Calculated properties

optB86b-vdW gives ditellurium iodide (Te2I) in Pmmm, No. 47 a volume of 34.4 Å³/atom. As measured, Te2I (Pnma) has a volume of 35.98 Å³/atom (diffraction).
r2SCAN+rVV10 gives zinc phosphorus triselenide (Zn2P2Se6) in R-3, No. 148 a holes' distance to the next band at their edge of 0.64 eV, an electrons' least distance to the next band, among the states near their edge of 0.80 eV and a holes' least distance to the next band, among the states near their edge of 0.39 eV.
r²SCAN gives Sm2OTeF2 in P6_3/m, No. 176 a volume of 18.5 Å³/atom.
HSE predicts that Na4WO5 in P-1, No. 2 has a calculated least direct gap of 5.07 eV.
r2SCAN+rVV10 gives Ta3SiC2S4 in P-3m1, No. 164 a width of the hyperbolic range of photon energy of 0.89 eV, a chroma C* of 15, a lightness L* of 70, a redness a* of 13, a yellowness b* of 8 and a least plasma energy over polarisations of 0.17 eV.
r²SCAN predicts that SrDyTlPb in P4mm, No. 99 has a density of 9.17 g/cm³, an energy above competing phases of 100 meV/atom and a states at Fermi level of 0.51 per eV per atom.
r²SCAN gives CaGaC3 in P6/mmm, No. 191 a density of 3.48 g/cm³, an energy above competing phases of -37 meV/atom, a cohesive energy of 5.84 eV/atom and a states at Fermi level of 0.20 per eV per atom.
r²SCAN gives normal spinel magnesium indium oxide a magnetic moment of 0.00 μB/atom.